crystal  symmetry  system  experiment  method  remark  result
h-BN  P63/mmc  -  -  MS2  doubtful  orientationally averaged effective hole mass (harmonic average) 0.970 m_e
hexagonal Co3Ge2  P-6m2, hexagonal  +1.5% uniaxial deformation along [0001]  -  DFT-PBEsol  -  mean atomic volume 12.6 Å³ per atom
orthorhombic GeSi5  Pmma, orthorhombic  4.5 GPa  -  GFN1-xTB (tight binding)  -  electron effective mass 0.33 m_e
cubic Cd2Sb2O7 (cadmium pyroantimonate)  Fd-3m, cubic  (001) in-plane biaxial strain of -3%, no out-of-plane cell relaxation  -  DFT-PBE  doubtful  strain-induced change in total energy 29.05 meV atom⁻¹
rhombohedral GaB4N3P2  R3m, rhombohedral  -  -  PET-OMAD-S (machine-learned potential)  -  Voigt–Reuss–Hill shear modulus 126.2 GPa; VRH Young's modulus 314.4 GPa; C11 339.7 GPa; C12 143.3 GPa; C13 89.39 GPa; C33 555.3 GPa
trigonal ordered InSe0.75S0.25  P3m1, trigonal  -  -  PBE0@PBE  -  calculated Eg (direct) 1.699 eV
ordered GaTe0.5Se0.5  -  2D form, uniaxially strained by +2% along a shortest lattice vector  -  PET-OMat-S (machine-learned potential)  -  strain-induced change in total energy 2.441 meV atom⁻¹; uniaxial membrane stress (negative in compression) 1.110 N/m
HfTaO4  P4/mmm  -  -  SevenNet-0 (machine-learned potential)  -  C44 56.92 GPa; Poisson's ratio (Hill) 0.349; longitudinal acoustic velocity (polycrystalline average) 5.814 km s⁻¹; transverse wave speed cT in a polycrystalline solid 2.798 km s⁻¹; θD from elastic constants 424.8 K
trigonal Ta6CN2  P312, trigonal  -  -  DFT-PBE  -  average DOS within approximately ±0.4 eV of the Fermi level 0.313 states/eV per atom
tetragonal Ba2ZrTiO6  P4/mmm, tetragonal  -  -  DFT-PBE  -  calculated Eg (direct) 1.983 eV
trigonal CdMg5O6  P3m1, trigonal  8 GPa  -  DFT-PBE  -  unit-cell edge length a 3.280 Å; unit-cell edge length c 15.61 Å; ρ 3.767 g/cm³; average nearest-neighbor distance ⟨dNN⟩ 1.968 Å; avg. NN distance at the Mg site (4 neighbors) 1.963 Å
orthorhombic BaAl2ZrO6  Imm2, orthorhombic  -  -  rigid-ion Morse (force field)  -  mean atomic volume 11.0 Å³ per atom
double perovskite Ba2ZnMoO6  -  4 GPa  -  optB88-vdW  -  calculated Eg (direct) 2.400 eV
trigonal ordered Ga0.5Al0.5As  P3m1, trigonal  +1.2% (0001) biaxial strain  -  DFT-PBE  -  mean atomic volume 24.1 Å³ per atom
monoclinic Ba2ScNbO6  C2/m, monoclinic  with the lattice vectors of Ba2NdNbO6  -  DFT-PBEsol  doubtful  orientationally averaged effective hole mass (harmonic average) 1.453 m_e
layered α-lithium aluminate  -  +1% uniaxial deformation along [0001]  unstrained LiAlO2 (R-3m): a = 2.799, c = 14.18 Å; unstrained LiAlO2 (α, R-3m): density = 3.401 g/cm³  DFT-PBEsol  -  unit-cell edge length a 2.802 Å; unit-cell edge length c 14.33 Å; ρ 3.371 g/cm³; average nearest-neighbor distance ⟨dNN⟩ 1.966 Å; shortest O nearest-neighbour distance 1.916 Å; largest O–ligand distance in the first coordination shell 2.114 Å